DFT results

[PET-OMat-S+D3(BJ) (machine-learned potential)] Ga2In2SSe3 (Pm): wavenumber of the lowest-lying optical phonon at the Brillouin zone centre (negative if imaginary) = 45.95 1/cm
[PBEsol] Br2HgI2Zr2 (C2/m): theoretical bandgap energy = 0.49 eV
[HSE06] LiO (P42/mnm), -1.6% uniaxial strain along [100]: theoretical bandgap energy = 5.54 eV [experimental value: unstrained LiO (P63/mmc): optical gap = 3.0 eV (powder, 295 K, UV/Vis diffuse reflectance)]
[DD-RSH-CAM] MgSnP2O8 (C2/m), -1.5% biaxial strain in the (100) plane, other dimensions held: theoretical bandgap energy = 7.53 eV